Simulation summary

| compound | space group | system | measured | theory | remark | result |
|---|---|---|---|---|---|---|
| MoWNbSi₆ | No. 44 | - | - | MS2 | doubtful: it includes the strain energy of another functional's geometry | E_f -0.30 eV/atom |
| orthorhombic Ca₂Ge | - | biaxial ε∥ = -0.5%, (001) plane | Ca2Ge (Pnma): a = 7.734, b = 4.834, c = 9.069 Å (diffraction, on the paper's own axes) | r²SCAN | - | cell length a 7.619 angstrom; unit-cell parameter b 4.816 angstrom; lattice parameter c 9.054 angstrom; ρ_calc 3.055 g/cm^3; average nearest-neighbor distance 3.032 angstrom; min. Ge–1NN distance 2.992 angstrom |
| 4H-ZnS | - | - | band gap 3.85 eV (4H) | GGA-PBEsol | - | calculated lowest direct bandgap 2.122 eV |
| rock-salt GeC | - | - | - | TPSS | doubtful: it includes the strain energy of another functional's geometry | E_f 1.11 eV/atom |
| TiSiC₂ | No. 156 | uniaxial [11̄00] strain of -2.4% | - | HSE | - | calculated lowest direct bandgap 1.586 eV |
| AlTi₃C₂ MAX phase | - | - | - | r²SCAN | - | E_f -0.92 eV/atom |
| LaBiTe3 | Cmcm | - | - | MACE-MPA-0 (machine-learned potential) | - | E_f -0.80 eV/atom |
| Ta₂CrO₇ | No. 8 | - | - | PBE+U | - | volume per atom 13.5 Å³ per atom |
| Ga₃AlPBi₃ | No. 8 | lattice fixed to that of Ga₃AlPSb₃ | - | GGA-PBE | - | average nearest-neighbor distance 2.524 angstrom; mean bond length between the Bi site and its 4 nearest neighbours 2.694 angstrom |
| zinc-blende SiGe | - | - | - | HSEsol | - | calculated lowest direct bandgap 2.101 eV |
| BaCaTi2O6 | P4/mmm | -0.75% biaxial strain in the (001) plane | - | GGA-PBEsol | - | relative change in the (001) interplanar spacing 0.476 % |
| CrCoCuF₆ | No. 102 | - | - | PBE+U | - | calculated E_CBM − E_VBM over the mesh k-points only (may exceed the true Eg, taken as 0 if below 0.1 eV) 0.34 eV |
| Hf₂Si₄C₅ | No. 166 | - | - | rVV10 | - | E_f -0.17 eV/atom |
| IrPd₃La₂Si₄ | No. 99 | - | - | PET-MAD-S 1.6 (machine-learned potential) | - | GH 42.43 GPa; Young's modulus (Voigt–Reuss–Hill average) 113.5 GPa; elastic tensor component C11 176.9 GPa; elastic tensor component C12 64.96 GPa; elastic tensor component C13 98.75 GPa; elastic tensor component C33 171.0 GPa |
| NiCo₂RuSi₈ | No. 160 | - | - | WC | doubtful: it includes the strain energy of another functional's geometry | E_f -0.47 eV/atom |
| GeHfO₃ | No. 221 | - | - | SevenNet-l3i5 (machine-learned potential) | - | compression modulus 171 GPa |
| L12 NiPt3 | Pm-3m | - | - | optB88-vdW | without LO-TO splitting | highest-frequency Γ mode without LO–TO splitting 215 cm-1 |
| orthorhombic CoTe₂ | No. 58 | - | volume 21.60 Å³/atom (diffraction) | rev-vdW-DF2 | - | volume per atom 21.7 Å³ per atom |
| VTi₃HfN₅ | No. 8 | biaxial ε∥ = +2%, (100) plane | - | r²SCAN | - | cell length a 9.952 angstrom; unit-cell parameter b 3.098 angstrom; lattice parameter c 7.583 angstrom; ρ_calc 7.280 g/cm^3; average nearest-neighbor distance 2.079 angstrom; min. Hf–1NN distance 2.130 angstrom |
| SnSi7 | P-43m | +1% biaxial strain in the (001) plane | - | GFN1-xTB (tight binding) | - | E(ε) − E(0) 1.679 meV per atom; mean in-plane stress (negative in compression) 1.163 GPa |
| cubic WNaO₃ | - | - | volume 11.50 Å³/atom (diffraction) | r²SCAN+D3(BJ) | - | volume per atom 11.6 Å³ per atom |
| Hf₃O | No. 149 | - | - | GGA-PBE | - | density of states within about 0.4 eV of the Fermi energy 0.456 states/eV per atom |
| monoclinic MnLi₂O₃ | - | biaxial ε∥ = +3%, (001) plane | unstrained MnLi2O3 (C2/m): band gap 2.17 eV (powder, diffuse reflectance) | GGA-PBEsol | - | calculated electronic band gap 1.80 eV |
| GaS | - | two-dimensional crystal | - | HSE06@PBE | - | electron affinity χ 3.59 eV |
| Ni | - | - | bulk modulus 188 GPa (fcc, 0 K) | AM05 | - | compression modulus 227 GPa |
| BiInZnNi | No. 156 | biaxial ε∥ = +1.5%, (0001) plane | - | GGA-PBEsol | - | cell length a 4.340 angstrom; lattice parameter c 4.966 angstrom; ρ_calc 9.180 g/cm^3; average nearest-neighbor distance 2.567 angstrom; min. Bi–1NN distance 2.723 angstrom; maximum distance from Bi to its first-shell neighbors 3.258 angstrom |
| Ta₂HfC₃ | No. 71 | biaxial ε∥ = -0.5%, (001) plane | - | PW91 | - | density of states within about 0.2 eV of the Fermi energy 0.281 states/eV per atom; E(ε) − E(0) 1.210 meV per atom; mean in-plane stress (negative in compression) -3.310 GPa |
| Si7Ge3Sn4 | R3m | +2% biaxial strain in the (10-10) plane | - | PET-OMAD-S (machine-learned potential) | - | E(ε) − E(0) 6.754 meV per atom; mean in-plane stress (negative in compression) 2.205 GPa |
| NiCo₂TiSi₂ | No. 26 | - | - | PET-OMat-S (machine-learned potential) | - | GH 64.98 GPa; Young's modulus (Voigt–Reuss–Hill average) 171.0 GPa; Poisson's ratio (Voigt–Reuss–Hill average) 0.316; longitudinal sound velocity vl (polycrystalline) 6.086 km/s; transverse sound velocity vt of the polycrystalline aggregate 3.158 km/s; ΘD (elastic) 460.7 K |
| FePd | R-3m | at 1.5 GPa | Fe0.5Pd0.5 (alloy, Fm-3m) at ambient pressure: saturation moment per atom 1.604 μB | DFT-LDA | - | magnetization M 1.55 μB/atom |
| Au4CuAgSn6 | P3m1 | - | - | GGA-PBEsol | - | cell length a 4.298 angstrom; lattice parameter c 16.32 angstrom; ρ_calc 10.63 g/cm^3; average nearest-neighbor distance 2.744 angstrom; min. Au–1NN distance 2.577 angstrom; maximum distance from Au to its first-shell neighbors 2.856 angstrom |
| MoNbSSe₃ | No. 156 | uniaxial [11̄00] strain of +1% | - | GFN1-xTB (tight binding) | - | calculated electronic band gap 0.00 eV |